Simulation summary

Crystal & Space group & Case & observed & Method & Remark & top zone-centre optical mode [cm^-1] \\
\hline
Ca2ScTaO6 & P4/mmm & - & - & DFT-PBEsol & without LO-TO splitting & 828 \\
Sr3Si2P4 & C2/c & on the lattice of Sr3Si2As4 & - & DFT-PBEsol & without LO-TO splitting & 466 \\
theta-Al2O3 & - & - & Al2O3 (corundum, R-3c): highest zone-centre phonon = 751 cm⁻¹ (ceramic, Raman backscattering) & PET-OMAD-S+D3(BJ) (machine-learned potential) & without LO-TO splitting & 825 \\
Ge1 Hf1 N8 Si4 & R3m & - & - & PET-MAD-S 1.6 (machine-learned potential) & without LO-TO splitting & 934 \\
ordered CdSe0.25S0.25Te0.5 & P4/mmm & - & - & PET-OMat-S (machine-learned potential) & without LO-TO splitting & 142 \\
2H-WSe2 & - & -2.25% biaxial strain in the (0001) plane & unstrained WSe2 (P63/mmc): highest zone-centre phonon = 310 cm⁻¹ (resonant Raman scattering) & rev-vdW-DF2 & without LO-TO splitting & 306 \\
ZnTe & F-43m & -0.8% biaxial strain in the (001) plane & unstrained ZnTe (zinc blende, F-43m): highest zone-centre phonon = 177 cm⁻¹ (single crystal, 300 K, off-resonance Raman) & DFT-PBEsol & without LO-TO splitting & 185 \\
Al5 Nb1 & P6_322 & +0.8% uniaxial strain along [0001] & - & DFT-PBE & without LO-TO splitting & 350 \\
N2 Si1 Zn1 & P3m1 & -1% uniaxial strain along [0001] & - & PET-OMAD-S (machine-learned potential) & without LO-TO splitting & 1040 \\
MgScInC & P-6m2 & - & - & SevenNet-l3i5 (machine-learned potential) & without LO-TO splitting & 489 \\
Mg7 Se2 Te5 & R3m & - & - & PET-OMat-S (machine-learned potential) & without LO-TO splitting & 300 \\
zinc-blende InN & - & - & InN (F-43m): highest zone-centre phonon = 457 cm⁻¹ (film, Raman scattering) & PET-MAD-S 1.6 (machine-learned potential) & without LO-TO splitting & 458 \\